DFT results

| Compound | Symmetry | System | Functional | Remark | Result | measured |
|---|---|---|---|---|---|---|
| NiLaBN | #129 | - | PBE | - | lattice constant a 3.745 Å; lattice constant c 7.472 Å; density 7.048 g/cm³; mean distance to the nearest neighbour 1.897 Å; shortest distance between two atoms 1.449 Å | a = 3.72 Å (tetragonal) |
| alpha-Ga2O3 | R-3c | Cd substituting for Ga, 25% Cd | PBEsol | - | lattice constant a 5.160 Å; lattice constant c 13.77 Å; mean distance from the doped site to its 6 nearest neighbours 2.252 Å; change in volume per atom 8.685 % | - |
| tantalum aluminum carbide (Ta$_{5}$Al$_{2}$C$_{3}$) | #166 | $\mathrm{Ge_{Al}}$ defect, dopant: Ge, 25% | PBE | - | lattice constant a 3.117 Å; lattice constant c 49.21 Å; mean distance from the doped site to its 12 nearest neighbours 2.942 Å; change in volume per atom -0.218 % | - |
| zirconium molybdenum sulfide (ZrMo$_{2}$S$_{6}$) | #8 | - | PBE+D3(BJ) | - | lattice constant a 5.709 Å; lattice constant b 9.887 Å; lattice constant c 6.126 Å; density 4.804 g/cm³; mean distance to the nearest neighbour 2.421 Å; β of the conventional cell 108.1 ° | - |
| Ba2Ge | Pnma | Al substituting for Ge, 1 in 8 | PBEsol | - | lattice constant a 8.368 Å; lattice constant b 5.334 Å; lattice constant c 10.13 Å; mean distance from the doped site to its 9 nearest neighbours 3.590 Å; change in volume per atom 0.858 % | - |
| Ge$_{2}$SSe | #31 | $\mathrm{Sn_{Ge}}$ defect (next to 3 S), substituted fraction x = 1/16 | rev-vdW-DF2 | - | lattice constant a 3.800 Å; lattice constant b 10.86 Å; lattice constant c 4.375 Å; mean distance from the doped site to its 3 nearest neighbours 2.676 Å; change in volume per atom 1.166 % | - |
| hafnium zirconium nitride (HfZrN$_{2}$) | #187 | $\mathrm{P_{N}}$ defect (site 2 of 4), dopant: P, 4.17% | r2SCAN | - | lattice constant a 3.183 Å; lattice constant c 21.97 Å; mean distance from the doped site to its 6 nearest neighbours 2.428 Å; change in volume per atom 2.180 % | - |
| body-centered cubic gold | - | $\mathrm{Hf_{Au}}$ defect, substituted fraction x = 1/32 | PBEsol | - | lattice constant a 3.266 Å; mean distance from the doped site to its 8 nearest neighbours 2.835 Å; change in volume per atom 0.386 % | - |
| PbFCl-type zirconium oxysulfide | - | $\mathrm{Sc_{Zr}}$ defect, substituted fraction x = 1/8 | r2SCAN | - | lattice constant a 3.605 Å; lattice constant c 6.360 Å; mean distance from the doped site to its 4 nearest neighbours 2.167 Å; change in volume per atom -0.017 % | - |
| ZnSnN2 | R3m | S substituting for N (next to 3 Sn and 1 Zn), 1 in 14 | r2SCAN | - | lattice constant a 3.447 Å; lattice constant c 16.69 Å; mean distance from the doped site to its 4 nearest neighbours 2.445 Å; change in volume per atom 4.974 % | - |
| H$_{2}$Al$_{2}$SO$_{3}$ | - | isolated sheet | PBEsol | - | lattice constant a 3.067 Å; lattice constant b 3.631 Å; height between the outermost atoms 5.653 Å | - |
| Mn2Mo3O8 | P63mc | Cu substituting for Mn (3-fold site), 1 in 4 | PBEsol | not the ground state; doubtful: this method may have relaxed the cell to another structure than the given one | lattice constant a 5.743 Å; lattice constant c 10.55 Å; mean distance from the doped site to its 3 nearest neighbours 2.012 Å | - |
| GeSi$_{2}$C$_{2}$Sn | #156 | - | PBEsol | - | lattice constant a 3.492 Å; lattice constant c 17.61 Å | - |
| ThTe$_{2}$I$_{2}$ | #12 | - | r²SCAN+D3(BJ) | - | lattice constant a 7.685 Å; lattice constant b 14.43 Å; lattice constant c 7.788 Å; density 6.087 g/cm³; mean distance to the nearest neighbour 2.992 Å; β of the conventional cell 110.6 ° | a = 7.642, b = 14.336, c = 7.727 Å (diffraction, on the paper's own axes) |
| tungsten ruthenium oxide (WRuO$_{4}$) | #65 | $\mathrm{P_{O}}$ defect (next to 2 Ru and 1 W), dopant: P, 12.5% | r2SCAN | - | lattice constant a 7.295 Å; lattice constant b 6.865 Å; lattice constant c 2.887 Å; mean distance from the doped site to its 3 nearest neighbours 2.243 Å; change in volume per atom 10.27 % | - |
| GeSiO$_{4}$ | #65 | $\mathrm{N_{O}}$ defect (next to 1 Ge and 2 Si), 6.25% N doping, +2% biaxial strain in the (001) plane ({001} in the parent tetragonal cell) | PBEsol | - | lattice constant a 6.183 Å; lattice constant b 6.252 Å; lattice constant c 2.784 Å; mean distance from the doped site to its 3 nearest neighbours 1.879 Å; change in volume per atom 0.521 % | - |